ErTlSe2 (R-3m): theory against experiment

Lattice constant c. Measurements give 23.2 Å (α-NaFeO2 type). Calculations give 22.23 Å with GGA-PBEsol.

Lattice constant a. Experiment gives 4.17 Å (α-NaFeO2 type) and 4.107 Å (powder XRD). Calculations give 4.129 Å with GGA-PBEsol.